{"compound": "Na4Mg2SeS3", "space_group": "P1", "method": "SevenNet-l3i5 (machine-learned potential)", "mean atomic volume [A^3/atom]": 26}
{"compound": "Li3Co2CuO6", "space_group": "C2/m", "method": "DFT-PBEsol", "maximum atom-resolved spin moment [μB]": 0.709}
{"compound": "Ba2CuS3", "space_group": "P-6", "method": "PW91", "formation energy [eV per atom]": -1.2}
{"compound": "AgCuAl", "space_group": "R3m", "method": "PET-OMAD-S (machine-learned potential)", "formation energy [eV per atom]": 0.0}
{"compound": "Cd6S3Se2Te", "space_group": "P4/mmm", "system": "at 2 GPa", "method": "DFT-PBE", "(V − V0)/V0 [%]": -2.971}
{"compound": "Sn", "space_group": "Fd-3m", "system": "at 8 GPa", "method": "GW (G₀W₀@PBE)", "theoretical E_gap [eV]": 0.6, "expt.": "Sn (α, Fd-3m) at ambient pressure: band gap = 0.0 eV (300 K)"}
{"compound": "FeCoB2", "space_group": "P21/m", "method": "PW91", "magnetic moment per atom [Bohr magnetons per atom]": 0.3}
{"compound": "Sr2TiRuO6", "space_group": "P4/mmm", "method": "DFT-r2SCAN", "formation energy [eV per atom]": -2.8}
{"compound": "InGaAl2Se6", "space_group": "R3", "system": "-1.2% biaxial strain in the (0001) plane", "method": "DFT-PBE", "strain energy [meV atom⁻¹]": 3.073, "⟨σ∥⟩ (tension positive) [GPa]": -1.760}
{"compound": "o-HfO2", "space_group": "Pca2_1", "system": "+2% uniaxial strain along [100], other dimensions held", "method": "DFT-PBEsol", "lowest zone-center optical phonon frequency (negative if imaginary) [cm-1]": 119.0, "orientationally averaged electronic relative permittivity εr,∞": 5.065, "zero-frequency electronic refractive index (directional average)": 2.251, "expt.": "unstrained HfO2 (phase not stated): electronic permittivity = 4 (from refractive index squared), refractive index = 1.95 (infrared)"}
{"compound": "orthorhombic MgGeN2", "space_group": "Pna21", "system": "+3% biaxial strain in the (001) plane, other dimensions held", "method": "DFT-PBEsol", "nearest-neighbor distance averaged over all atoms [Å]": 1.947, "minimum first-shell distance around N [Å]": 1.877, "longest N–neighbour distance in the first coordination sphere [Å]": 2.172}
{"compound": "B2NAs", "space_group": "P-4m2", "method": "DFT-r2SCAN", "bulk modulus [GPa]": 206}
{"compound": "Ba2TiSnO6", "space_group": "P4/mmm", "system": "+1.6% biaxial strain in the (001) plane", "method": "DFT-r2SCAN", "mean atomic volume [A^3/atom]": 14}
{"compound": "NiSi", "space_group": "P6_3/mmc", "system": "started as wurtzite", "method": "DFT-PBEsol", "remark": "doubtful: it includes the strain energy of another functional's geometry", "formation energy [eV per atom]": 0.0, "expt.": "NiSi (Pnma): formation enthalpy = -89.6 kJ/mol (298 K)"}
{"compound": "Cd2SeTe", "space_group": "R3m", "method": "WC", "remark": "doubtful: the gap is so narrow that the bands may be crossed or inverted", "theoretical E_gap [eV]": 0.1}
{"compound": "Si2N2O", "space_group": "Cmc21", "system": "+2% uniaxial strain along [100]", "method": "BLYP+D3", "electron band mass [m_0]": 0.54}
{"compound": "InAlAsBi", "space_group": "Pmm2", "system": "-2% biaxial strain in the (100) plane", "method": "DFT-PBEsol", "theoretical E_gap [eV]": 0.0}
{"compound": "B1 NaF", "method": "PBE+D3(BJ)", "mean atomic volume [A^3/atom]": 12, "expt.": "volume = 12.49 Å³/atom (341 K, diffraction)"}
{"compound": "TiMoSi4", "space_group": "Amm2", "method": "PET-OMat-S (machine-learned potential)", "mean atomic volume [A^3/atom]": 14}
{"compound": "Li2CuS2", "space_group": "I-4", "method": "PET-OMAD-S (machine-learned potential)", "shear modulus (VRH average) [GPa]": 18.13, "E_VRH [GPa]": 48.36, "ω_max(Γ) of the simulation cell [cm-1]": 461.5, "energy relative to the P-4m2 ordering with 67% unlike pairs [meV atom⁻¹]": 31.87}
{"compound": "CdHgI4", "space_group": "P-4m2", "system": "-1.5% biaxial strain in the (001) plane", "method": "PBE+D3(BJ)", "mean atomic volume [A^3/atom]": 40}
{"compound": "Cu3Al", "space_group": "Pmmn", "system": "-0.5% biaxial strain in the (010) plane", "method": "PET-OMat-S (machine-learned potential)", "mean atomic volume [A^3/atom]": 12}
{"compound": "ZrTaCu2", "space_group": "P4mm", "system": "at 4 GPa", "method": "EAM (force field)", "mean atomic volume [A^3/atom]": 15}
{"compound": "BaCaAl8", "space_group": "Cmmm", "method": "DFT-PBEsol", "lowest zone-center optical phonon frequency (negative if imaginary) [cm-1]": 55.30}
{"compound": "ScYAlN3", "space_group": "P3m1", "method": "DFT-PBEsol", "mean atomic volume [A^3/atom]": 14}
{"compound": "Al3PAs2", "space_group": "P3m1", "system": "-1% uniaxial strain along [11-20]", "method": "GFN1-xTB (tight binding)", "strain energy [meV atom⁻¹]": 0.599, "σ_uniaxial (tensile > 0) [GPa]": -0.899}
{"compound": "Ga4AlAs5", "space_group": "R3m", "method": "PET-OMAD-S (machine-learned potential)", "formation energy [eV per atom]": -0.3}
{"compound": "ZrPtGe", "space_group": "F-43m", "method": "PET-MAD-S 1.6 (machine-learned potential)", "shear modulus (VRH average) [GPa]": 52.72, "E_VRH [GPa]": 140.8, "elastic constant C11 [GPa]": 193.8, "elastic constant C12 [GPa]": 117.2, "elastic constant C44 [GPa]": 65.28}
{"compound": "Ta3NbO10", "space_group": "Pm", "system": "+1% biaxial strain in the (001) plane", "method": "DFT-PBEsol", "a-axis lattice constant [Å]": 3.918, "lattice constant b [Å]": 3.878, "lattice parameter c [Å]": 12.87, "crystal density [g/cm³]": 6.757, "nearest-neighbor distance averaged over all atoms [Å]": 1.897, "minimum first-shell distance around Ta [Å]": 1.859}
{"compound": "CdSnO3", "space_group": "R32", "system": "+0.8% biaxial strain in the (11-20) plane", "method": "CHGNet 0.3.0 (machine-learned potential)", "strain energy [meV atom⁻¹]": 0.636, "⟨σ∥⟩ (tension positive) [GPa]": 0.989}
{"compound": "Ga2AlPAs2", "space_group": "P3m1", "system": "-0.5% biaxial strain in the (0001) plane", "method": "DFT-PBE", "strain energy [meV atom⁻¹]": 0.563, "⟨σ∥⟩ (tension positive) [GPa]": -0.805}
{"compound": "NiCu", "space_group": "Pmmn", "system": "+0.75% biaxial strain in the (001) plane", "method": "DFT-PBEsol", "mean atomic volume [A^3/atom]": 11}